Formula & Space group & Case & measured & Theory & Remark & Result \\
\hline
orthorhombic In$_{3}$PSb$_{2}$ & Imm2, No. 44 & (010) face, slab thickness = 6.7 Å & - & DFT-PBEsol & - & mean distance to the nearest neighbour 2.656 Å; distance between the film's outermost nuclei 5.029 Å; shortest distance between two atoms 2.567 Å \\
monoclinic TiZrO$_{4}$ & C2/m, No. 12 & (100) face, slab thickness = 6.1 Å & - & DFT-PBE & doubtful: it includes the strain energy of another functional's geometry & surface energy 0.5 J/m² \\
tetragonal Co$_{5}$Ge$_{2}$Si$_{3}$ & P4/mmm, No. 123 & - & - & MACE-MPA-0 (machine-learned potential) & - & bulk modulus 194 GPa \\
orthorhombic MgSiN$_{2}$ & - & antimony dopant on a silicon site, substituted fraction x = 1/8 & - & DFT-PBEsol & - & lattice constant a 5.412 Å; lattice constant b 6.476 Å; lattice constant c 5.062 Å; mean distance from the doped site to its 4 nearest neighbours 2.073 Å; change in volume per atom 4.044 % \\
monoclinic Ga$_{3}$In$_{3}$P$_{3}$Sb$_{2}$As & Cm, No. 8 & - & - & DFT-PBEsol & - & volume 26 Å³ per atom \\
molybdomenite (PbSeO$_{3}$) & - & - & volume = 16.00 Å³/atom (diffraction) & MACE-MPA-0 (machine-learned potential) & - & volume 17 Å³ per atom \\
orthorhombic TiWTa$_{2}$Si$_{4}$ & Pmm2, No. 25 & neutral tantalum-on-titanium antisite, 32-atom supercell, referenced to the pure elements & - & r2SCAN+rVV10 & doubtful: it includes the strain energy of another functional's geometry & defect formation energy 0.5 eV \\
rhombohedral AlGa$_{2}$In$_{2}$P$_{5}$ & R3m, No. 160 & - & - & revPBE+D3(BJ) & - & hole mass (harmonic mean over directions) 0.225 m_e \\
rhombohedral Ta$_{3}$HfC$_{4}$ & R$\bar{3}$m, No. 166 & - & - & DFT-PBE & - & density of states within about 0.4 eV of the Fermi level 0.290 states/eV per atom \\
cubic Fe$_{4}$NaSb$_{12}$ & Im$\bar{3}$, No. 204 & neutral iron-site vacancy, periodic cell with 34 atoms & - & DFT-PBEsol & - & mean outward shift of the defect site's first shell of neighbours 0.025 Å; largest shift of a host atom 0.072 Å \\
Fe & Fm-3m & - & Fe (Im-3m): longitudinal speed of sound = 5900 m/s, or 5.9 km/s (typical value), transverse speed of sound = 3224 m/s (293 K, soft iron); Fe (phase not stated): Debye temperature = 470 K (low temperature limit) & MEAM (force field) & - & longitudinal speed of sound in a polycrystal 5.400 km/s; transverse speed of sound in a polycrystal 2.334 km/s; elastic Debye temperature 345.1 K \\
rhombohedral Ga$_{2}$ScInO$_{6}$ & R3, No. 146 & - & - & DFT-PBE & - & mean electron mass 0.31 electron masses \\
tetragonal MnCuKS$_{2}$ & I$\bar{4}$m2, No. 119 & (100) face, slab thickness = 7.8 Å & - & DFT-PBEsol & - & ionization potential 3.6 eV \\
monoclinic Al$_{4}$PAs$_{2}$Sb & Cm, No. 8 & - & - & MACE-MPA-0 (machine-learned potential) & - & volume 24 Å³ per atom \\
trigonal La$_{2}$O$_{3}$ & P$\bar{3}$m1, No. 164 & - & La2O3 (Ia-3): volume = 18.62 Å³/atom (diffraction) & PBE+D3(BJ) & - & volume 16 Å³ per atom \\
monoclinic VHfS$_{4}$ & C2/m, No. 12 & ultrathin sheet, 2-layer & - & PBE+D3(BJ) & - & cleavage energy 0.5 J/m² \\
cubic Ag$_{3}$Fe & Pm$\bar{3}$m, No. 221 & - & - & EAM (force field) & not the ground state & shear modulus (Hill average) 46.62 GPa; Young's modulus (Hill average) 125.1 GPa; highest zone-centre vibration of the computed cell 204.7 cm⁻¹; energy of mixing from Ag and Fe in the Fm-3m structure -14.67 meV/atom; Poisson's ratio (Hill average) 0.342; longitudinal speed of sound in a polycrystal 4.438 km/s \\
CoNiGeSi & P21/m & (001) surface, 5.8 Å film & - & DFT-r2SCAN & - & computed band gap 0.0 eV \\
rhombohedral ZrZnO$_{3}$ & R3c, No. 161 & (11$\bar{2}$0) face, slab thickness = 10.6 Å & - & DFT (LDA) & doubtful: it includes the strain energy of another functional's geometry & surface energy 1.7 J/m² \\
tetragonal Si$_{3}$C & P$\bar{4}$m2, No. 115 & neutral silicon self-interstitial, Si-rich case, periodic cell with 32 atoms & - & PET-OMat-S (machine-learned potential) & - & defect formation energy 2.0 eV \\
Hf6NiSb2 & P31m & In substituting for Sb, 1 in 6 & - & DFT-r2SCAN & - & density of states within about 0.4 eV of the Fermi level 0.639 states/eV per atom \\
cubic ZnMgK$_{2}$F$_{6}$ & Fm$\bar{3}$m, No. 225 & - & - & DFT-r2SCAN & doubtful: it includes the strain energy of another functional's geometry & energy of mixing from KMgF3 and KZnF3 in the Pm-3m structure 1.519 meV/atom \\
tetragonal Si$_{3}$Ge & P$\bar{4}$m2, No. 115 & - & - & DFT-PBEsol & - & bulk modulus 88 GPa \\
Sb$_{3}$GaSe$_{4}$Te$_{2}$ & - & ultrathin sheet & - & TPSS & doubtful & electron affinity 4.6 eV \\
PbBi2Te4 & R3m & sheet, 1 layer & - & DFT (LDA) & - & cleavage energy 0.4 J/m² \\
Fe2SbAsS2 & P21 & - & - & DFT-PBE & doubtful: it includes the strain energy of another functional's geometry & energy of formation -0.4 eV per atom \\
LiPt & P-6m2 & (11-20) surface, 6.9 Å film & - & DFT-PBEsol & doubtful: it includes the strain energy of another functional's geometry & surface energy 1.7 J/m² \\
rhombohedral In$_{2}$GaAlO$_{6}$ & R3, No. 146 & - & - & DFT-PBEsol & - & energy of formation -2.1 eV per atom \\
A15 Nb$_{3}$Ge & - & - & - & DFT-PBE & doubtful & density of states within about 0.4 eV of the Fermi level 1.035 states/eV per atom \\
tetragonal Ru$_{2}$GeSi & P4/mmm, No. 123 & gallium dopant on a germanium site, substituted fraction x = 1/8 & - & DFT-PBEsol & - & density of states within about 0.4 eV of the Fermi level 0.195 states/eV per atom \\
MgP2SnS6 & C2 & sheet, 2 layers & - & DFT (LDA) & - & ionization potential 5.8 eV \\
LiOH & - & ultrathin sheet & - & PBE+D3(BJ) & - & electron affinity 0.6 eV \\